{"formula": "Pb2ZrSnO6", "sg": "R3m", "case": "+1.6% biaxial strain in the (0001) plane", "xc": "LDA", "harmonic mean of the directional hole effective masses [m₀]": 0.849, "mean biaxial stress (tension positive) [GPa]": 4.379}
{"formula": "LiH4BiO4", "sg": "P2/m", "xc": "PBE+D3(BJ)", "E_f [eV per atom]": -1.21}
{"formula": "Nb2O5 (niobia)", "sg": "Cmmm, No. 65", "case": "uniaxial strain ε = +1.6% along [100]", "xc": "PW91", "calculated VBM–CBM gap [eV]": 1.46, "lab value": "unstrained Nb2O5 (amorphous): band gap 3.4 eV"}
{"formula": "AgCu11Al4", "sg": "P-4m2, No. 115", "xc": "EAM (force field)", "remark": "doubtful: it relaxed to a cell whose proportions differ from the given one's by over 8%", "atomic volume [Å³/atom]": 13.7}
{"formula": "Ta10Ge3Si3", "sg": "Fmm2", "case": "+2.4% uniaxial strain along [100], other dimensions held", "xc": "PBEsol", "density of states within about 0.4 eV of the Fermi energy [states/eV per atom]": 0.389}
{"formula": "Fe2NiCu2", "sg": "Immm, No. 71", "xc": "PBEsol", "magnetization M [μB/atom]": 1.09}
{"formula": "TiCuAl2", "sg": "Imm2, No. 44", "case": "uniaxial strain ε = +4.5% along [010]", "xc": "PBE", "atomic volume [Å³/atom]": 15.4}
{"formula": "MgCd2ZnS4", "sg": "P3m1, No. 156", "xc": "MACE-MPA-0+D3(BJ) (machine-learned potential)", "lowest optical phonon frequency at Γ (imaginary shown as negative) [cm-1]": 27.56}
{"formula": "MgCd2ZnO4", "sg": "P3m1, No. 156", "xc": "PBE", "electron effective mass [m₀]": 0.12}
{"formula": "cubic potassium calcium fluoride", "xc": "PBEsol+D3(BJ)", "remark": "doubtful", "harmonic mean of the directional hole effective masses [m₀]": 3.519}
{"formula": "Zr3TiO8", "sg": "Pm-3m, No. 221", "xc": "PBEsol", "E_f [eV per atom]": -3.32}
{"formula": "CaF2", "sg": "Fm-3m", "case": "+1% biaxial strain in the (001) plane", "xc": "PBE", "lowest optical phonon frequency at Γ (imaginary shown as negative) [cm-1]": 219.6}
{"formula": "SrPbO3 (strontium plumbate)", "sg": "Pm-3m, No. 221", "xc": "AM05", "remark": "doubtful", "density of states within about 0.2 eV of the Fermi energy [states/eV per atom]": 0.115}
{"formula": "hexagonal cadmium telluride", "xc": "PBE0", "calculated Eg^dir [eV]": 2.153, "lab value": "CdTe (P63mc): band gap 1.47 eV (film, UV-Vis absorption)"}
{"formula": "Al2PAs", "sg": "P3m1", "xc": "PET-OMat-S+D3(BJ) (machine-learned potential)", "atomic volume [Å³/atom]": 21.5}
{"formula": "AlBN2", "sg": "P3m1, No. 156", "case": "ε_biax = -4.5% in the (0001) plane", "xc": "HSE06", "calculated Eg^dir [eV]": 6.224}